We ran DFT-r2SCAN on Sr2Co2GeSi in P4mm (on the lattice of Sr2Rh2GeSi) and found that its calculated band gap Eg is 0.00 eV.
Experimentally, unstrained V3Ge (Pm-3n) has a band gap of 0 eV (a metal, no gap). When A15 V3Ge in Pm-3n (+1.5% uniaxial strain along [110]) is calculated with DFT-HSE06, the calculated band gap Eg is 0.00 eV.